First-principles data

[GW (G0W0@PBE)] ε-FeSi [P213], at 16 GPa (remark: doubtful): calculated bandgap = 0.16 eV [expt.: FeSi (cubic, P213) at ambient pressure: band gap 0.06 eV (single crystal, electrical resistivity)]
[PBE+D3] zincblende ZnS, uniaxially strained by -1.5% along [111]: calculated bandgap = 2.34 eV [expt.: unstrained ZnS (sphalerite, F-43m): band gap 3.6 eV]
[GGA-PBEsol] Cd2ZnTe3 [I-4m2]: calculated bandgap = 0.75 eV
[LDA] TiVSi2 [P4/mmm]: calculated bandgap = 0.00 eV
[GGA-PBE] rocksalt CsF [Fm-3m]: calculated bandgap = 5.29 eV [expt.: band gap 9.8 eV (NaCl structure)]
[RPBE] LiNO3 [R-3c]: calculated bandgap = 3.03 eV
[HSE06] GaBAs2 [P-4m2], under biaxial strain of +1.2% in the (001) plane: calculated bandgap = 1.38 eV
[HSE06@PBE] beta-cristobalite SiO2 [I-42d]: calculated bandgap = 7.63 eV [expt.: SiO2 (phase not stated): band gap 9.0 eV (300 K)]
[HSE06@PBE] Ga3AlN4 [I-42m]: calculated bandgap = 3.64 eV [expt.: Al0.25Ga0.75N (alloy, amorphous): optical gap 4.1 eV (film, from transmission cutoff near 300 nm, UV-visible transmission)]
[PW91] PbMgSe2 [R-3m], on the lattice of PbCdSe2: calculated bandgap = 0.84 eV
[GGA-PBEsol] CuAl [Pmmn], with the lattice vectors of AgAl: calculated bandgap = 0.00 eV [expt.: unstrained CuAl (body-centered orthorhombic): band gap 0 eV (metallic, no gap)]
[GGA-PBE] antifluorite Na2S: calculated bandgap = 2.42 eV